Calculated properties

PBE+D3(BJ) gives NbMoSe3Te (P3m1) (ε_biax = +1.6% in the (0001) plane) a unit cell dimension a of 3.447 Å, a c-axis length of 12.85 Å, a volumetric mass density of 6.948 g/cc, a mean nearest-neighbour (NN) spacing of 2.606 Å, a shortest bond length from Te to its first coordination sphere of 2.784 Å and a maximum first-shell Te–neighbour separation r_max of 2.784 Å. DFT (PBEsol) gives a 2D form of BiScSTe2 (under an in-plane biaxial strain of +1%) (remark: doubtful) an ionization energy of 5.89 eV. DFT (PBE) gives C14 Laves phase NbFe2 (P63/mmc) a magnetization M of 0.74 Bohr magnetons per atom. WC gives LaNi2Ge2 (I4/mmm) (same cell size and shape as LaNi2P2) a density of electronic states g(E) within roughly 0.2 eV on either side of the Fermi level of 0.806 states/eV per atom. PBE+U gives Na2BaV4O12 (P4/mmm) an average volume per atom of 19.8 Å^3/atom. DFT (LDA) predicts that Ag2GeTe3 (Cc) has a theoretical electronic band gap of 0.00 eV. In experiments on Ag2GeTe3 (phase not stated), the band gap is 0.25 eV (existence of the compound disputed). DFT (PBEsol) predicts that In3P2As (I-4m2) (+0.8% biaxial strain in the (100) plane) has an energy relative to the unstrained structure of 1.264 meV per atom and an avg. in-plane stress (+ = tension) of 0.959 GPa. PET-OMAD-S (machine-learned potential) predicts that ordered In0.75Ga0.25As (P-43m) (same cell size and shape as In3GaSb4) (remark: without LO-TO splitting) has an ω_max(Γ) of 169 cm⁻¹. MACE-MPA-0 (machine-learned potential) gives calcite-type ScBO3 (R-3c) a bulk elastic modulus of 150 GPa. Experiment gives it a bulk modulus of 166 GPa (synchrotron powder XRD in a diamond anvil cell at room temperature). DFT (PBEsol) gives A15 Nb3Ir a density of electronic states g(E) within roughly 0.2 eV on either side of the Fermi level of 0.672 states/eV per atom. PW91 gives PbCaZrTiO6 (F-43m) an electron effective mass of 0.67 m_0. PBE0 gives cubic zirconium(IV) oxide (Fm-3m) (under an applied pressure of 12 GPa) a theoretical electronic band gap of 5.94 eV. In experiments on ZrO2 (cubic fluorite, Fm-3m) at ambient pressure, the band gap is 5.8 eV (indirect).